cubic La3Ac [Pm-3m, No. 221]
functional: PET-OMat-S (machine-learned potential)
transverse elastic wave velocity in the polycrystal: 1.215 km/s
θD^el: 119.2 K

Te [Pm-3m]
functional: LAK
volume per atom: 34.0 Å³/atom
lab value: Te (P3121): volume = 33.99 Å³/atom (diffraction)

rhombohedral BiMn2SbO6 [R3, No. 146], neutral Sb on the Mn site (site 2 of 2), 30 atoms/cell
functional: PBE+U
total magnetization of the cell: 22 Bohr magnetons
highest spin moment of any atom: 4.397 Bohr magnetons

tetragonal Al2AsSb [P-4m2, No. 115], neutral Sb on the As site, 32-atom supercell, elemental reference states
functional: PBE+D3(BJ)
remark: doubtful: it includes the strain energy of another functional's geometry
defect formation energy: 0.56 eV

rhombohedral CsRbH2 [R-3m, No. 166]
functional: revPBE
calculated largest spacing between adjacent energy levels near the Fermi level: 2.661 eV
calculated energy of the lowest unoccupied state relative to the highest occupied state: 2.661 eV

rhombohedral GeSb2Te4 [R-3m, No. 166], Sn substituting for Sb, 1 out of 8
functional: PBE
density of states N(E) averaged over approximately EF ± 0.4 eV: 0.415 states/eV per atom

GeSi5N8 [I-4], neutral N vacancy (next to 3 Si), 28-atom cell, from the pure elements
functional: PBEsol
defect formation energy: 5.28 eV

hcp Co [P63/mmc], (0001) surface, 7.9 Å film
functional: LDA
E_vac − EF: 4.25 eV
lab value: work function = 5.2 eV (single crystal, (0001) face, angle-resolved photoemission)

As4P3I3 [Cm], sheet, 1 layer
functional: PBE+D4
remark: doubtful
valence band maximum below the vacuum level: 5.24 eV

MoCrSi2 [P21], (001) surface, 4.7 Å film
functional: LDA
density of states N(E) averaged over approximately EF ± 0.2 eV: 0.837 states/eV per atom

orthorhombic Cu2InGaO4 [Pmma, No. 51], Hg substituting for Ga, 1 out of 4
functional: r2SCAN
calculated largest spacing between adjacent energy levels near the Fermi level: 0.481 eV
calculated energy of the lowest unoccupied state relative to the highest occupied state: 0.000 eV

In2SbP [P3m1]
functional: r2SCAN+rVV10
elastic tensor component C44: 20.57 GPa
Poisson's ratio (Voigt–Reuss–Hill average): 0.302
vL (polycrystal): 4.071 km/s
transverse elastic wave velocity in the polycrystal: 2.167 km/s
θD^el: 232.3 K

CaF2-type NiSi2
functional: LDA
density of states N(E) averaged over approximately EF ± 0.2 eV: 0.295 states/eV per atom
Fermi-surface average of vF: 6.763 10⁵ m/s

LaAgOS [P4/nmm], (100) surface, 12.3 Å film
functional: PBE
valence band maximum below the vacuum level: 4.03 eV

hexagonal Sr2Sc2CAs2 [P-6m2, No. 187], P substituting for C, 1 out of 4
functional: PBEsol
density of states N(E) averaged over approximately EF ± 0.4 eV: 0.385 states/eV per atom

trigonal Ge3Si3N8 [P3, No. 143]
functional: LDA
calculated largest spacing between adjacent energy levels near the Fermi level: 3.202 eV
calculated energy of the lowest unoccupied state relative to the highest occupied state: 3.202 eV